intermetallic NiCo6Ag (P4/mmm), P = 3 GPa; r²SCAN; net magnetic moment μ: 1.52 Bohr magnetons per atom
Ca2MnI6 (P-31m), at 2 GPa; CAM-B3LYP; net magnetic moment μ: 0.56 Bohr magnetons per atom
intermetallic Co7Sn (Fm-3m); DFT-LDA; net magnetic moment μ: 1.10 Bohr magnetons per atom
CrGaF6 (chromium gallium fluoride) (R-3); mBJ; net magnetic moment μ: 0.38 Bohr magnetons per atom
intermetallic Fe7Co3PdNi3 (P4mm), +1.8% shear, axes [001] and [100]; GGA-PBEsol; net magnetic moment μ: 1.82 Bohr magnetons per atom
GdBi2O4Cl (P4/mmm), -3% biaxial strain in the (001) plane; PBE0; net magnetic moment μ: 0.88 Bohr magnetons per atom
intermetallic VAg8 (I4/mmm), AFM, alternating (110) planes; r²SCAN; net magnetic moment μ: 0.00 Bohr magnetons per atom
L10 FePt; v2-sregTM; net magnetic moment μ: 1.64 Bohr magnetons per atom [lab value: net moment 1.7 μB/atom]
D019 WCo3 (P63/mmc), spins ferromagnetic; LDA (VWN) (remark: doubtful: the smearing may have much effect on the result); net magnetic moment μ: 0.00 Bohr magnetons per atom
W2V2S5Te3 (P3m1), on the lattice of W2Mo2S5Te3; rev-vdW-DF2; net magnetic moment μ: 0.12 Bohr magnetons per atom
Cd3Y4Fe2 (P2/m), on the lattice of Mg3Y4Fe2; r²SCAN; net magnetic moment μ: 0.40 Bohr magnetons per atom
intermetallic Fe4Pt3Ni (Pmmm); v2-sregTM; net magnetic moment μ: 1.70 Bohr magnetons per atom
intermetallic Ni7Co (R-3m); GGA-PBEsol; net magnetic moment μ: 0.71 Bohr magnetons per atom
pyrochlore Lu2V2O7 (Fd-3m), at 4 GPa; AM05; net magnetic moment μ: 0.18 Bohr magnetons per atom [lab value: Lu2V2O7 (pyrochlore, Fd-3m) at ambient pressure: saturation moment per atom 0.169 μB (4.2 K)]
rosiaite-type NiSb2O6 (P-31m), at 4.5 GPa; GGA-PBEsol; net magnetic moment μ: 0.22 Bohr magnetons per atom
intermetallic ScNbMn2 (P4/mmm); MGGAC; net magnetic moment μ: 0.42 Bohr magnetons per atom
Zr2VS4Se2 (P3m1), P = 6 GPa; DFT-LDA; net magnetic moment μ: 0.05 Bohr magnetons per atom
intermetallic Mn2PtAl3 (Pmmm), ferromagnetic alignment; HSE; net magnetic moment μ: 1.07 Bohr magnetons per atom
Fe3Pt8 (C2/m); DFT-LDA; net magnetic moment μ: 0.99 Bohr magnetons per atom
intermetallic TiFe4In (F-43m); r2SCAN+rVV10 (remark: doubtful); net magnetic moment μ: 1.26 Bohr magnetons per atom
Co4Si (cobalt silicide) (I4/m), ferromagnetic alignment; BEEF-vdW; net magnetic moment μ: 0.96 Bohr magnetons per atom
Tl2NaSmCl6 (Fm-3m); GGA-PBEsol; net magnetic moment μ: 0.50 Bohr magnetons per atom
intermetallic GdSn3 (P4/mmm), uniaxially strained by -1% along [110]; MS0; net magnetic moment μ: 0.00 Bohr magnetons per atom
Sr2TiRuO6 (strontium titanium ruthenium oxide) (Fm-3m); optB86b-vdW; net magnetic moment μ: 0.20 Bohr magnetons per atom